According to PET-OMat-S (machine-learned potential), FeTiCa₂O₆ [P4/mmm] has a bulk modulus K of 160 GPa.
According to GGA-PBE, L12 SnPt₃ [Pm-3m] has a bulk modulus K of 200 GPa.
At the GGA-PBEsol level, rock salt tin telluride [Fm-3m] shows a bulk modulus K of 47 GPa. In the lab, SnTe (Fm-3m) shows a bulk modulus of 42 GPa (rock-salt).
According to SevenNet-l3i5 (machine-learned potential), YGaN₂ [Pmc2₁] has a bulk modulus K of 132 GPa.
At the MACE-MPA-0 (machine-learned potential) level, galena (lead sulfide) [Fm-3m] (initial symmetry R3m) shows a bulk modulus K of 50 GPa. In experiments on PbS (Fm-3m), the bulk modulus is 62 GPa (cubic, 293 K, polycrystal average from single-crystal data).
At the PET-OMat-S (machine-learned potential) level, NiPdPtSi [Pmc2₁] shows a bulk modulus K of 174 GPa.
According to SevenNet-l3i5 (machine-learned potential), rock salt tantalum carbide [Fm-3m] has a bulk modulus K of 326 GPa. In the lab, it shows a bulk modulus of 283 GPa (rock salt, single crystal, from measured single-crystal elastic constants).
At the PET-OMat-S (machine-learned potential) level, Al₄Zr₈CN₃ [P-3m1] shows a bulk modulus K of 125 GPa.
At the SevenNet-0 (machine-learned potential) level, CdHgSTe [R3m] shows a bulk modulus K of 37 GPa.
According to GGA-PBE, anatase hafnium oxide has a bulk modulus K of 179 GPa. In the lab, HfO2 (PbCl2 type, Pnma) shows a bulk modulus of 340 GPa.
According to GGA-PBE, wurtzite aluminum arsenide [P6₃mc] has a bulk modulus K of 67 GPa. In the lab, AlAs (F-43m) shows a bulk modulus of 74 GPa (X-ray diffraction in a diamond anvil cell).
At the GGA-PBE level, ScAgF₄ [R-3m] shows a bulk modulus K of 83 GPa.